Simulation summary

FLi in Fm-3m, #225, +1% biaxial strain in the (111) plane; DFT-PBEsol; lattice parameter along the a axis 4.024 Å; density ρ 2.644 g cm⁻³; mean nearest-neighbour distance 2.012 Å; smallest first-neighbour distance of fluorine 2.012 Å; d_max from F to its first coordination shell 2.012 Å; relative change in the (111) interplanar spacing -0.426 %; vs experiment: unstrained FLi (Fm-3m): density = 2.635 g/cm³ (298 K); unstrained FLi (cubic, Fm-3m): a = 4.026 Å (298 K, asymmetric X-ray film method)
defect chalcopyrite CdIn2Te4; DFT-PBEsol; lattice parameter along the a axis 6.236 Å; unit cell dimension c 12.42 Å; density ρ 5.861 g cm⁻³; mean nearest-neighbour distance 2.809 Å; average distance between In and its 4 nearest neighbours 2.812 Å; vs experiment: a = 6.205, c = 12.41 Å (defect chalcopyrite, 298 K), density = 5.9 g/cm³ (defect chalcopyrite)
BeTe in F-43m, #216; DFT-PBEsol; lattice parameter along the a axis 5.607 Å; density ρ 5.147 g cm⁻³; mean nearest-neighbour distance 2.428 Å; smallest first-neighbour distance of tellurium 2.428 Å; d_max from Te to its first coordination shell 2.428 Å; vs experiment: a = 5.626 Å (sphalerite, 298 K), density = 5.09 g/cm³ (zincblende, calculated (X-ray) density)
GaGeLi in P63mc, #186; DFT-PBEsol; lattice parameter along the a axis 4.172 Å; unit cell dimension c 6.733 Å; density ρ 4.886 g cm⁻³; mean nearest-neighbour distance 2.591 Å; vs experiment: a = 4.17, c = 6.78 Å (hexagonal, X-ray diffraction), density = 4.84 g/cm³ (hexagonal, from lattice constants)
Al2CuRu in P4/mmm, #123; DFT-PBEsol; lattice parameter along the a axis 3.040 Å; unit cell dimension c 5.657 Å; density ρ 6.943 g cm⁻³; mean nearest-neighbour distance 2.562 Å
wurtzite CdSe; DFT-PBEsol; lattice parameter along the a axis 4.307 Å; unit cell dimension c 7.030 Å; density ρ 5.627 g cm⁻³; mean nearest-neighbour distance 2.636 Å; vs experiment: a = 4.3 Å (hexagonal, point group 6mm, single crystal), density = 5.67 g/cm³ (hexagonal)
ordered Ga0.5Al0.5P0.5Sb0.5 in P3m1, #156; DFT-PBEsol; lattice parameter along the a axis 4.077 Å; unit cell dimension c 6.745 Å; density ρ 4.267 g cm⁻³; mean nearest-neighbour distance 2.439 Å
delafossite CuO2Rh, -0.8% biaxial strain in the (0001) plane; DFT-r2SCAN; lattice parameter along the a axis 3.065 Å; unit cell dimension c 17.17 Å; density ρ 7.079 g cm⁻³; mean nearest-neighbour distance 1.888 Å; smallest first-neighbour distance of rhodium 2.046 Å; d_max from Rh to its first coordination shell 2.046 Å; vs experiment: unstrained CuO2Rh (R-3m): a = 3.08, c = 17.09 Å
NiAs-type PtSn in P63/mmc, at 6 GPa; DFT-PBEsol; lattice parameter along the a axis 4.066 Å; unit cell dimension c 5.393 Å; density ρ 13.49 g cm⁻³; mean nearest-neighbour distance 2.702 Å; smallest first-neighbour distance of platinum 2.697 Å; d_max from Pt to its first coordination shell 2.707 Å; vs experiment: PtSn (NiAs type, P63/mmc) at ambient pressure: a = 4.11 Å; PtSn (niggliite, nickeline group, P63/mmc) at ambient pressure: density = 13.18 g/cm³
calcite-type BO3Sc, at 3 GPa; DFT-PBEsol; lattice parameter along the a axis 4.748 Å; unit cell dimension c 15.07 Å; density ρ 3.515 g cm⁻³; mean nearest-neighbour distance 1.526 Å; smallest first-neighbour distance of boron 1.381 Å; d_max from B to its first coordination shell 1.381 Å; vs experiment: BO3Sc (calcite type, R-3c) at ambient pressure: a = 4.75, c = 15.27 Å; BO3Sc (calcite, R-3c) at ambient pressure: density = 3.47 g/cm³ (X-ray)
ordered ZnS0.5Se0.5 in P-4m2, #115, -2% biaxial strain in the (001) plane; DFT-PBEsol; lattice parameter along the a axis 3.805 Å; unit cell dimension c 5.621 Å; density ρ 4.933 g cm⁻³; mean nearest-neighbour distance 2.344 Å; smallest first-neighbour distance of sulfur 2.322 Å; d_max from S to its first coordination shell 2.322 Å
rock-salt CNb, at 7.5 GPa; DFT-PBEsol; lattice parameter along the a axis 4.417 Å; density ρ 8.088 g cm⁻³; mean nearest-neighbour distance 2.208 Å; smallest first-neighbour distance of niobium 2.208 Å; d_max from Nb to its first coordination shell 2.208 Å; ΔV/V_0 -2.212 %; vs experiment: CNb (Fm-3m) at ambient pressure: density = 7.788 g/cm³; CNb (γ, fcc (rock-salt), Fm-3m) at ambient pressure: a = 4.461 Å
CaC2-type C2Y, -1% uniaxial strain along [001]; DFT-PBEsol; lattice parameter along the a axis 3.628 Å; unit cell dimension c 6.087 Å; density ρ 4.681 g cm⁻³; mean nearest-neighbour distance 1.663 Å; smallest first-neighbour distance of carbon 1.297 Å; d_max from C to its first coordination shell 1.297 Å; vs experiment: unstrained C2Y (I4/mmm): a = 3.677, c = 6.188 Å (diffraction), density = 4.58 g/cm³ (X-ray density)
anti-NiAs-type NNb; DFT-PBEsol; lattice parameter along the a axis 2.959 Å; unit cell dimension c 5.506 Å; density ρ 8.505 g cm⁻³; mean nearest-neighbour distance 2.194 Å; smallest first-neighbour distance of niobium 2.194 Å; d_max from Nb to its first coordination shell 2.194 Å; vs experiment: a = 2.968, c = 5.535 Å (δ (NNb II), hexagonal, X-ray powder diffraction); NNb (fcc, Fm-3m): density = 8.41 g/cm³ (from lattice parameter)
Al4Sr in Fmmm, #69; DFT-PBEsol (remark: doubtful: the k-mesh, or the interpolation on it, may be too coarse); lattice parameter along the a axis 6.233 Å; length of lattice vector b 6.245 Å
ordered ZnS0.5Te0.5 in P3m1, #156; DFT-PBEsol; lattice parameter along the a axis 4.036 Å; unit cell dimension c 6.644 Å; density ρ 5.146 g cm⁻³; mean nearest-neighbour distance 2.399 Å; smallest first-neighbour distance of tellurium 2.561 Å; d_max from Te to its first coordination shell 2.631 Å
CoO2Pt delafossite; DFT-r2SCAN; lattice parameter along the a axis 2.824 Å; unit cell dimension c 17.84 Å; density ρ 11.56 g cm⁻³; mean nearest-neighbour distance 1.924 Å; vs experiment: a = 2.82, c = 17.8 Å (delafossite)
rutile O2Sn in P42/mnm, #136, at 8 GPa; DFT-PBEsol; lattice parameter along the a axis 4.698 Å; unit cell dimension c 3.195 Å; density ρ 7.100 g cm⁻³; mean nearest-neighbour distance 2.031 Å; smallest first-neighbour distance of oxygen 2.031 Å; d_max from O to its first coordination shell 2.054 Å; vs experiment: O2Sn (tetragonal, P42/mnm) at ambient pressure: a = 4.737, c = 3.185 Å, density = 6.85 g/cm³ (298 K)
As2BGa in P-4m2, #115; DFT-PBEsol; lattice parameter along the a axis 3.648 Å; unit cell dimension c 5.359 Å; density ρ 5.363 g cm⁻³; mean nearest-neighbour distance 2.210 Å
AuGeLa in P63mc, #186, -1.5% biaxial strain in the (0001) plane; DFT-r2SCAN; lattice parameter along the a axis 4.423 Å; unit cell dimension c 8.392 Å; density ρ 9.542 g cm⁻³; mean nearest-neighbour distance 2.781 Å; smallest first-neighbour distance of gold 2.564 Å; d_max from Au to its first coordination shell 2.564 Å; vs experiment: unstrained AuGeLa (P63mc): a = 4.462, c = 8.161 Å (diffraction)
antiperovskite CdNNi3; DFT-PBEsol; lattice parameter along the a axis 3.797 Å; density ρ 9.174 g cm⁻³; mean nearest-neighbour distance 2.056 Å; vs experiment: a = 3.852 Å (powder)
Bi2CaMg2 in P-3m1, #164; DFT-PBEsol; lattice parameter along the a axis 4.733 Å; unit cell dimension c 7.600 Å; density ρ 5.707 g cm⁻³; mean nearest-neighbour distance 2.987 Å; vs experiment: a = 4.733, c = 7.678 Å (CaAl2Si2 type, trigonal, 300 K, neutron powder diffraction), density = 5.8 g/cm³ (Al2CaSi2 type, direct density measurement)
antifluorite Na2O; DFT-PBEsol; lattice parameter along the a axis 5.529 Å; density ρ 2.436 g cm⁻³; mean nearest-neighbour distance 2.394 Å; vs experiment: a = 5.55 Å (295 K), density = 2.36 g/cm³
Cu2GeLi in Fm-3m, #225; DFT-r2SCAN; lattice parameter along the a axis 5.831 Å; density ρ 6.924 g cm⁻³; mean nearest-neighbour distance 2.525 Å; vs experiment: a = 5.892 Å (diffraction)